Simulation summary

DFT-LDA run on LiTi3Se6 (P-3m1) finished: DOS within ~0.2 eV of E_F = 0.431 states/eV per atom
r²SCAN run on Ti3Al5 (Pmmm), (001) biaxial strain, ε_∥ = +3%, ε_⊥ = 0 finished: DOS within ~0.2 eV of E_F = 0.551 states/eV per atom, E_strained − E_unstrained = 22.31 meV/atom, average in-plane stress (tensile positive) = 7.289 GPa
GGA-PBEsol run on PbSiCSn (P3m1) finished: DOS within ~0.2 eV of E_F = 0.313 states/eV per atom, average electron speed at the Fermi level = 7.713 10⁵ m/s
r²SCAN run on FeCu4 (R-3m) finished: DOS within ~0.2 eV of E_F = 0.465 states/eV per atom, spin polarisation near the Fermi level = -37.87 %, highest spin magnetic moment among all atomic sites = 2.941 μB
GGA-PBEsol run on TaSiCSn (Pmm2) finished: DOS within ~0.2 eV of E_F = 0.526 states/eV per atom
DFT-LDA run on Hf2WN3 (Immm), at 12 GPa finished: DOS within ~0.2 eV of E_F = 0.327 states/eV per atom
GGA-PBEsol run on AgNiSeTe (R3m), at 12 GPa (remark: doubtful: the average over energy may be far from the value at the Fermi level itself, and can even change the other way) finished: DOS within ~0.2 eV of E_F = 0.517 states/eV per atom
PBE+SOC run on LiTa2S4, 2D sheet finished: DOS within ~0.2 eV of E_F = 0.358 states/eV per atom
SCAN run on Mo3CrCN3 (Pm), at a pressure of 3 GPa finished: DOS within ~0.2 eV of E_F = 0.518 states/eV per atom
revPBE run on VFe (Pm-3m), -1.5% biaxial strain in the (001) plane, other dimensions held finished: DOS within ~0.2 eV of E_F = 1.225 states/eV per atom, average electron speed at the Fermi level = 2.954 10⁵ m/s, spin polarisation near the Fermi level = 60.00 %, highest spin magnetic moment among all atomic sites = 1.201 μB, E_strained − E_unstrained = 7.402 meV/atom, average in-plane stress (tensile positive) = -6.039 GPa [measured: unstrained VFe (CsCl type, ordered, Pm-3m): ordered moment 1.14 μB (for Fe, approximate, derived from sublattice moments of 80% ordered sample)]
GGA-PBE run on WReS4 (P-6m2), at a pressure of 1 GPa finished: DOS within ~0.2 eV of E_F = 0.495 states/eV per atom, spin polarisation near the Fermi level = 28.65 %, highest spin magnetic moment among all atomic sites = 0.488 μB
LAK run on alpha-Sn finished: DOS within ~0.2 eV of E_F = 0.035 states/eV per atom, Hill shear modulus = 23.78 GPa, VRH-averaged elastic modulus E = 58.35 GPa, second-order elastic constant C11 = 58.24 GPa, second-order elastic constant C12 = 24.30 GPa, second-order elastic constant C44 = 29.81 GPa [measured: C11 69 GPa (semiconducting form), C12 29.3 GPa (gray tin), C44 36.2 GPa (inelastic neutron scattering); Sn (I41/amd): Young's modulus 50 GPa (293 K, annealed); Sn (tetragonal, I41/amd): shear modulus 18 GPa (298 K)]
r²SCAN run on B2 FeRh finished: DOS within ~0.2 eV of E_F = 0.852 states/eV per atom, average electron speed at the Fermi level = 3.240 10⁵ m/s, spin polarisation near the Fermi level = -82.29 %, highest spin magnetic moment among all atomic sites = 3.379 μB [measured: ordered moment 3.2 μB (CsCl type, for Fe, ferromagnetic phase, neutron diffraction)]
PBE+D3(BJ) run on NbReS4 (P-6m2) finished: DOS within ~0.2 eV of E_F = 0.711 states/eV per atom, spin polarisation near the Fermi level = 9.69 %, highest spin magnetic moment among all atomic sites = 0.212 μB
r²SCAN+SOC run on Zr2Ga6C (Fm-3m) finished: DOS within ~0.2 eV of E_F = 0.559 states/eV per atom
DFT-LDA run on In2AlAsSb2 (F222), +1.5% (001) biaxial strain finished: DOS within ~0.2 eV of E_F = 0.404 states/eV per atom
GFN1-xTB (tight binding) run on Nb2SSe3, sheet finished: DOS within ~0.2 eV of E_F = 1.476 states/eV per atom
GGA-PBEsol run on Zr3Ti3In2C2 (P-4m2) finished: DOS within ~0.2 eV of E_F = 0.636 states/eV per atom
GGA-PBE run on Co3NiAl4 (R3) finished: DOS within ~0.2 eV of E_F = 0.768 states/eV per atom
r²SCAN run on WGe2 (I4/mmm), +1% (100) biaxial strain finished: DOS within ~0.2 eV of E_F = 0.228 states/eV per atom, average electron speed at the Fermi level = 4.706 10⁵ m/s, E_strained − E_unstrained = 3.637 meV/atom, average in-plane stress (tensile positive) = 3.819 GPa
GGA-PBE run on PtPdGeSi (Pmc21), in the PtNiGeSi lattice finished: DOS within ~0.2 eV of E_F = 0.248 states/eV per atom
GGA-PBE run on CuZnO2 (P-4m2), +2% (001) biaxial strain finished: DOS within ~0.2 eV of E_F = 0.663 states/eV per atom
PBE+D3(BJ) run on MoReS2Se2 (P-6m2), +3.6% biaxial strain in the (0001) plane finished: DOS within ~0.2 eV of E_F = 0.622 states/eV per atom, E_strained − E_unstrained = 22.00 meV/atom, average in-plane stress (tensile positive) = 4.800 GPa
GGA-PBE run on Co4GeSi (P-6m2) finished: DOS within ~0.2 eV of E_F = 1.019 states/eV per atom